Calculated properties

Pb₇SSe₄Te₂ [R3̄m], +0.8% uniaxial strain along [11-20] by PET-OMat-S (machine-learned potential) -> elastic strain energy 0.242 meV atom⁻¹, stress along the uniaxial loading direction (positive for tension) 0.335 GPa
Ru2Co3Si10 [R-3m] by MACE-MPA-0 (machine-learned potential) -> elastic constant C44 49.68 GPa, ν_H 0.411, longitudinal wave velocity of the polycrystalline aggregate 6.402 km/s, transverse acoustic velocity v_T in polycrystalline form 2.483 km/s, Debye characteristic temperature from elastic data 349.2 K
Br₃I₃K₂S [Fmm2] by HSE -> volume per atom 36 A^3/atom
CGeSi₂ [Cmm2], +3% uniaxial strain along [001] by r²SCAN -> first-shell C bond distance (max.) 2.074 Å, avg. transverse strain ε_T -0.715 %
LaCoAl4 [Cmcm] by SevenNet-l3i5 (machine-learned potential) -> volume per atom 18 A^3/atom [measured: LaCoAl4 (Pmma): volume 18.40 Å³/atom (diffraction)]
Pt3Fe2Ni2 [Imm2], at 15 GPa by HISS -> net magnetization 1.3 μB per atom
MgMnSe2 [P-4m2] by WC -> volume per atom 25 A^3/atom
BaCdH4F8 [F222] by GGA-PBEsol -> electron effective mass 0.62 mₑ
Ge₃S₈Sr₂ [C2/m] by HSE -> ΔE_f -0.8 eV per atom
Al₃CuP₂S₂ [P4̄m2] by r²SCAN -> Debye characteristic temperature from elastic data 479.0 K
Ge₄VW [C2/m], -2.4% biaxial strain in the (100) plane by PET-MAD-S 1.6 (machine-learned potential) -> volume per atom 14 A^3/atom
FrRb₂SbTe₄ [I4̄2m] by PET-MAD-S 1.6 (machine-learned potential) (remark: without LO-TO splitting) -> ω_max(Γ) 177 cm-1
CdPb₄S₃Se₂ [R3m], +1.5% biaxial strain in the (11-20) plane by DFT-LDA -> theoretical band gap 0.5 eV
HgSiSe [P3m1], at 1 GPa by GGA-PBEsol -> cell length a 3.665 Å, c 5.439 Å, ρ 8.076 g/cm^3, mean distance to the closest neighbouring atom 2.622 Å, shortest Se nearest-neighbour distance 2.541 Å, first-shell Se bond distance (max.) 2.541 Å
AlHf₂ [Cmcm] by MACE-MPA-0 (machine-learned potential) -> bulk elastic modulus 110 GPa
Br₂Cl₂CrRb₂ [I4/mmm], spins alternating (001) planes by MVS -> density of states within about 0.4 eV of the Fermi energy 0.142 states/eV per atom, highest spin magnetic moment among all atomic sites 3.830 μB
Ba2LaTaO6 [C2/m], +1% uniaxial strain along [100] by HSE -> theoretical minimum vertical band gap 5.160 eV
Pb₄SSe₂Te [R3m] by r²SCAN -> ρ 7.932 g/cm^3, mean distance to the closest neighbouring atom 3.071 Å, cell length a 4.395 Å
Ag₂AuBa₃Mg₆Pt₃ [Fmm2], -3% biaxial strain in the (010) plane by PET-OMAD-S (machine-learned potential) -> elastic strain energy 11.49 meV atom⁻¹, mean in-plane stress σ_∥ (positive = tensile) -2.565 GPa
Ti2SiCrC4 [P3m1] by MACE-MPA-0 (machine-learned potential) -> volume per atom 12 A^3/atom
NaAlAsH [P63mc] by HSE -> theoretical minimum vertical band gap 3.377 eV
Ru9Pt [P-6m2] by BEEF-vdW -> volume per atom 14 A^3/atom
spinel MgO₄Ti₂, -1.2% biaxial strain in the (111) plane by PBEsol+DMFT -> theoretical band gap 0.0 eV
gallium orthovanadate (GaVO₄) [Cmcm], -1.5% uniaxial strain along [100] by HSE -> first-shell O bond distance (max.) 2.003 Å, avg. transverse strain ε_T 0.575 %
BaGa₂H₁₀Sr [Imm2] by HSE06+BSE -> RI at 589 nm (incl. excitons) 2.248
Ni3Ag2Cu2 [C2/m] by GGA-PBEsol -> bulk elastic modulus 172 GPa
AuBr₄Cl₂Cs₂Cu [I4/mmm], -3% uniaxial strain along [100], other dimensions held by HSE -> theoretical band gap 1.2 eV
Rb₃SiTe₃ [C2/m] by DFT-LDA -> theoretical minimum vertical band gap 1.885 eV
tetragonal tungstia [P4/ncc], +1.5% uniaxial strain along [001] by GGA-PBEsol -> volume per atom 14 A^3/atom [measured: unstrained WO3 (P4/ncc): volume 13.74 Å³/atom (diffraction)]
Ni₄Pd₃Pt [I4/mmm] by v2-sregTM -> density of states within about 0.2 eV of the Fermi energy 1.270 states/eV per atom, near-E_F spin polarization -72.51 %, highest spin magnetic moment among all atomic sites 0.818 μB
Ba4Cu2S5O [C2/m] by GGA-PBEsol -> volume per atom 24 A^3/atom
FeNi₂V [P4/mmm], +1% biaxial strain in the (001) plane by DFT-LDA (remark: doubtful) -> net magnetization 0.2 μB per atom